Calculated properties

With PBEsol, we obtain for monoclinic Na6ZnSn2 in C2/m, #12 (+2.4% biaxial strain in the (010) plane) an average DOS within approximately ±0.2 eV of the Fermi level of 0.132 states/eV per atom, an E_strain of 3.381 meV per atom and an average of the two in-plane principal stresses (tension taken as positive) of 0.865 GPa.
Calculations on tetragonal Ba2ZrSnO6 in P4/mmm, #123 with WC yield a hole eff. mass (directional harmonic avg.) of 1.344 m₀.
Measurements on ScBO3 (R-3c) find a density of 3.45 g/cm³ (calcite type) and a = 4.75, c = 15.27 Å (calcite type). With PBEsol, we obtain for calcite-type scandium orthoborate a crystallographic density D_x of 3.468 g/cm^3, an average distance from each atom to its closest neighbor of 1.530 angstrom, an a-axis lattice constant of 4.757 angstrom, a length of lattice vector c of 15.21 angstrom and a mean Sc-site bond distance (CN = 6) of 2.118 angstrom.
With SevenNet-0 (machine-learned potential), we obtain for YLuAl2O6 in Pmma a mean atomic volume of 10.3 Å³/atom.
Calculations on trigonal Au4In2Pd3Sb3 in P3m1, #156 with vdW-DF yield an average DOS within approximately ±0.4 eV of the Fermi level of 0.435 states/eV per atom.
Calculations on tetragonal InGa2As2Sb in I-4m2, #119 with PBEsol yield an a-axis lattice constant of 4.215 angstrom, a length of lattice vector c of 17.88 angstrom, a crystallographic density D_x of 5.497 g/cm^3 and an average distance from each atom to its closest neighbor of 2.541 angstrom.
Calculations on monoclinic ordered CdS0.25Se0.75 in Cm, #8 (+2% uniaxial strain along [010]) with PBEsol yield a mean atomic volume of 27.3 Å³/atom.
In the lab, LaGaO3 (Pnma) shows a band gap of 4.4 eV. With HSE06@PBE, we obtain for cubic perovskite lanthanum gallium oxide a computed band gap E_g of 5.05 eV.
Calculations on orthorhombic NbMnB2 in Amm2, #38 (no spin) with PBEsol (remark: doubtful: it includes the strain energy of another functional's geometry) yield an energy difference ΔE with respect to the ferromagnetically initialised state of 177.9 meV per Mn atom.
Experimentally, ZnS (phase not stated) has a formation enthalpy of -202.9 kJ/mol, or -1.051 eV/atom (298 K). Calculations on trigonal zinc monosulfide in P3m1, #156 with PET-OMat-S (machine-learned potential) yield an E_f of -0.82 eV per atom.
In experiments on AlAs (cubic, F-43m) at ambient pressure, the density is 3.76 g/cm³ (300 K). With PBEsol, we obtain for NiAs-type AlAs in P63/mmc (at 4 GPa) an a-axis lattice constant of 3.685 angstrom, a length of lattice vector c of 5.899 angstrom, a crystallographic density D_x of 4.878 g/cm^3, an average distance from each atom to its closest neighbor of 2.589 angstrom and a mean Al-site bond distance (CN = 6) of 2.589 angstrom.
Calculations on monoclinic ordered Ge0.25Si0.75O2 in C2, #5 with GW (G₀W₀@PBE) yield a computed direct band gap of 8.083 eV.
Calculations on Bi2Sb2Se3Te3 in R3m (-3% biaxial strain in the (0001) plane) with PBE+D3(BJ) yield a mean atomic volume of 28.9 Å³/atom.
As measured, NiSe (P63/mmc) has a volume of 15.51 Å³/atom (diffraction). With PBEsol, we obtain for NiSe in Fm-3m a mean atomic volume of 14.7 Å³/atom.
In experiments on GaP (phase not stated) at ambient pressure, the smallest direct gap is 2.89 eV (4.2 K). Calculations on GaP in P63/mmc (at 1.5 GPa) with LDA (remark: doubtful: the gap is so narrow that the bands may be crossed or inverted) yield a computed direct band gap of 0.568 eV.
Measurements on Ni2MnGa (Fm-3m) find a saturation moment per atom of 1.05 μB. Calculations on Ni2MnGa in Fm-3m with PBE yield a net magnetization of 1.02 Bohr magnetons per atom.
Experiment gives LaBO3 (P21/m) a = 6.348, b = 5.084, c = 4.186 Å (diffraction, on the paper's own axes). Experiment gives unstrained LaBO3 (high-temperature monoclinic, P21/m) a density of 5.12 g/cm³ (X-ray density). With PBE, we obtain for H-LaBO3 in P21/m (+2% uniaxial strain along [001]) an a-axis lattice constant of 4.170 angstrom, a unit-cell parameter b of 5.127 angstrom, a length of lattice vector c of 6.557 angstrom, a crystallographic density D_x of 4.956 g/cm^3, an average distance from each atom to its closest neighbor of 1.589 angstrom and a shortest O nearest-neighbour distance of 1.381 angstrom.
Calculations on YIn2N3 in P-3m1 (on the lattice of YSc2N3) with r²SCAN yield a Voigt–Reuss–Hill shear modulus of 120.2 GPa, a modulus of elasticity (Hill average) of 308.0 GPa, an elastic stiffness constant C11 of 418.2 GPa, an elastic stiffness constant C12 of 158.4 GPa and an elastic stiffness constant C13 of 138.1 GPa.
With HSEsol, we obtain for trigonal LaGd3S6 in P3m1, #156 a largest on-site spin moment of 6.981 μ_B.
With PBE, we obtain for TiZr2 in P63/mmc a mean atomic volume of 21.8 Å³/atom.
When unstrained Lu2Si2O7 (C2/m) is measured, the volume is 12.51 Å³/atom (293 K, diffraction). With PBEsol, we obtain for Lu2Si2O7 in Fd-3m (-0.5% uniaxial strain along [110]) a mean atomic volume of 9.8 Å³/atom.
In the lab, Sn (Fd-3m) shows a density of 5.8 g/cm³ (gray tin, diamond type) and a = 6.491 Å (cubic (FCC lattice)). With PBE, we obtain for gray tin (elemental tin) a crystallographic density D_x of 5.357 g/cm^3, an average distance from each atom to its closest neighbor of 2.881 angstrom, an a-axis lattice constant of 6.652 angstrom and a mean Sn-site bond distance (CN = 4) of 2.881 angstrom.
Calculations on KLiMn3O6 in C2 (at 12 GPa) with r²SCAN (remark: doubtful) yield a conduction-band effective mass of 2.56 m₀.
With PET-MAD-S 1.6+D3(BJ) (machine-learned potential), we obtain for trigonal ordered GaSe0.25S0.75 in P3m1, #156 (+1.6% biaxial strain in the (0001) plane, other dimensions held) an E_strain of 5.126 meV per atom and an average of the two in-plane principal stresses (tension taken as positive) of 2.204 GPa.
With PBE, we obtain for LiCaAlAs2 in Pmmm a mean atomic volume of 26.9 Å³/atom.
Calculations on MnZnO2 in Pmc21 (-2% biaxial strain in the (001) plane) with PBE yield a largest on-site spin moment of 4.362 μ_B, an E_strain of 5.300 meV per atom and an average of the two in-plane principal stresses (tension taken as positive) of -3.115 GPa.
Calculations on Ga4P3Sb in Amm2 with PBE yield a mean atomic volume of 23.0 Å³/atom.
Calculations on orthorhombic ordered Sn0.5Si0.5O2 in Pmn21, #31 (Pm order with 33% unlike pairs) with PBEsol yield a total-energy difference E − E(ordered Pmn21) of 0.002 meV per atom.
With LDA, we obtain for tetragonal Au5HCl4 in I4/mmm, #139 (remark: doubtful: it relaxed to a cell whose proportions differ from the given one's by over 8%; without LO-TO splitting) an ω_max(Γ) of 281 cm-1.
When unstrained Cu2O (Pn-3m) is measured, the electron mass is 0.96 m_e. Calculations on cuprite (red copper oxide) (+2.4% biaxial strain in the (110) plane) with PBEsol+D3(BJ) yield a conduction-band effective mass of 1.11 m₀.
With LAK, we obtain for a 2D slab of TiSn2Se6 (-1.5% uniaxial strain along a shortest lattice vector) (remark: doubtful: the result may owe much to the strain of another method's geometry) an electron affinity (EA) of 5.70 eV.
Calculations on tetragonal Ba2TiTaO6 in P4/mmm, #123 (-3% biaxial strain in the (110) plane, other dimensions held) with r²SCAN yield an average DOS within approximately ±0.2 eV of the Fermi level of 0.203 states/eV per atom.